Formula & Space group & Case & Functional & Remark & Result & expt. \\
\hline
ordered Sn$_{1.5}$Si$_{0.5}$C & P3m1 & at a pressure of 0.5 GPa & MACE-MPA-0 (machine-learned potential) & - & volume 18.8 Å³/atom & - \\
M'-LuTaO$_4$ & - & +2% [010] uniaxial strain, lateral dimensions fixed & PBE & - & hole mass (harmonic mean over directions) 2.572 m_e & - \\
6H-SiC & - & [11$\bar{2}$0], [0001] shear strain component = +5.4% & GFN1-xTB (tight binding) & - & mean electron effective mass 0.65 m_e & unstrained SiC (6H, P63mc): electron mass 0.69 m_e \\
Ir-Al compound IrAl$_3$ & Pmm2 & - & PBEsol & doubtful & density of states within about 0.2 eV of the Fermi level 0.242 states/eV per atom & - \\
ordered Ga$_{0.5}$Al$_{0.5}$P & P3m1 & P3m1 configuration, 25% heteroatomic pairs & PBE & - & volume 20.9 Å³/atom & - \\
vacancy-ordered double perovskite Cs$_2$SnCl$_6$ & Fm$\bar{3}$m & +1.2% (001) biaxial strain & PBEsol & - & calculated smallest direct gap 2.600 eV & unstrained Cs2SnCl6 (cubic vacancy-ordered double perovskite, Fm-3m): optical gap 3.97 eV (powder, UV-visible reflectance/absorption) \\
InAl5N6 & P3m1 & - & LDA & - & volume 11.0 Å³/atom & - \\
ordered In$_{0.4}$Ga$_{0.6}$Sb & I$\bar{4}$m2 & - & PET-OMat-S+D3(BJ) (machine-learned potential) & - & shear modulus (Hill average) 23.26 GPa; Young's modulus (Hill average) 59.70 GPa; elastic constant C11 81.29 GPa; elastic constant C12 20.57 GPa; elastic constant C13 36.18 GPa; elastic constant C33 64.85 GPa & - \\
manganese lead oxide MnPbO$_3$ & R3c & - & r2SCAN & not the ground state & net magnetic moment 0.60 μB/atom & - \\
rubidium titanium fluoride Rb$_3$TiF$_7$ & P4/mbm & - & PET-MAD-S 1.6 (machine-learned potential) & - & formation energy -3.44 eV/atom & - \\
ordered Mg$_{0.5}$Zn$_{0.5}$O & Pmn2$_1$ & - & PBE & - & longest distance from O to its first shell of neighbours 2.053 Å & - \\
indium gallium yttrium nitride InGaY$_2$N$_4$ & P$\bar{4}$2m & -1.5% (100) biaxial strain & PBE & - & calculated band gap 0.47 eV & - \\
alpha-Ga & - & -3% (001) biaxial strain & PBEsol & - & longest distance from Ga to its first shell of neighbours 2.703 Å; strain normal to the (001) plane 2.511 % & - \\
VZrCN & R3m & - & PET-OMAD-S (machine-learned potential) & without LO-TO splitting & highest zone-center phonon frequency 637 cm-1 & - \\
Ag11CuSn4 & Fmm2 & -1.5% biaxial strain in the (010) plane & PBE & - & calculated band gap 0.00 eV & - \\
cesium antimonide Cs$_3$Sb & Fm$\bar{3}$m & at a pressure of 2 GPa & PBE & - & calculated smallest direct gap 1.147 eV & Cs3Sb (alloy, Fd-3m) at ambient pressure: band gap 1.6 eV (300 K) \\
tantalum tungsten molybdenum silicide TaWMoSi$_6$ & Cm & - & PBEsol & - & shortest distance from W to its first shell of neighbours 2.615 Å; longest distance from W to its first shell of neighbours 2.655 Å & - \\
chromium molybdenum nitride CrMo$_2$N$_3$ & P$\bar{3}$m1 & lattice fixed to that of WMo$_2$N$_3$ & PBEsol & doubtful & density of states within about 0.4 eV of the Fermi level 0.682 states/eV per atom & - \\
LiInPtSn & F-43m & - & PET-MAD-S 1.6 (machine-learned potential) & - & formation energy -0.49 eV/atom & - \\
barium strontium titanium oxide Ba$_2$SrTi$_3$O$_9$ & Cmmm & uniaxially strained by -0.8% along [100] & r2SCAN & - & lattice constant a 5.573 Å; lattice constant b 16.86 Å; lattice constant c 3.978 Å; density 5.774 g/cm³; mean distance to the nearest neighbour 2.137 Å; shortest distance from O to its first shell of neighbours 1.965 Å & - \\
Zr$_2$Si$_4$CGe$_5$ & P3m1 & - & PBEsol & - & density of states within about 0.4 eV of the Fermi level 0.598 states/eV per atom & - \\
titanium niobium oxide TiNbO$_4$ & P$\bar{4}$m2 & lattice fixed to that of ScNbO$_4$ & PBE & - & density of states within about 0.2 eV of the Fermi level 0.641 states/eV per atom; spin polarisation near the Fermi level 88.92 %; largest spin moment on one atom 0.484 μB & - \\
ordered Ge$_{0.875}$Si$_{0.125}$ & Pmm2 & +3% biaxial (100) strain at constant perpendicular cell length & PET-MAD-S 1.6 (machine-learned potential) & - & energy relative to the unstrained cell 18.46 meV/atom; mean in-plane stress, positive in tension 4.114 GPa & - \\
potassium lead tin iodide K$_2$PbSnI$_6$ & P4/mmm & - & r2SCAN+rVV10 & - & formation energy -1.18 eV/atom & - \\
Ca-Cu compound Ca$_2$Cu & Pnma & uniaxially strained by +2.4% along [100] & PBE+D3(BJ) & - & calculated band gap 0.00 eV & - \\
Li8GeO6 & R-3 & +0.8% biaxial strain in the (0001) plane & PBE & - & mean electron effective mass 0.66 m_e & - \\
cassiterite (SnO$_2$) & - & - & SevenNet-0+D3(BJ) (machine-learned potential) & - & volume 12.4 Å³/atom & volume 11.92 Å³/atom (diffraction) \\
scandium indium selenide ScInSe$_3$ & P3m1 & - & PBE+D3(BJ) & - & lowest optical phonon at the zone centre (negative if imaginary) 17.29 cm⁻¹ & - \\
Fe-Co compound Fe$_3$Co$_2$ & Fmmm & +1.5% (001) biaxial strain & PBEsol & - & density of states within about 0.2 eV of the Fermi level 1.152 states/eV per atom; spin polarisation near the Fermi level -41.82 %; largest spin moment on one atom 2.449 μB; energy relative to the unstrained cell 4.807 meV/atom; mean in-plane stress, positive in tension 4.853 GPa & - \\
tantalum molybdenum carbide TaMoC$_2$ & C2/m & - & MACE-MPA-0 (machine-learned potential) & - & volume 11.0 Å³/atom & - \\
Mn-Fe-Co compound Mn$_2$FeCo & Pmmm & - & r2SCAN & - & net magnetic moment 1.71 μB/atom & - \\
tin carbide Sn$_3$C$_5$ & P$\bar{4}$3m & - & PBE & - & volume 13.4 Å³/atom & - \\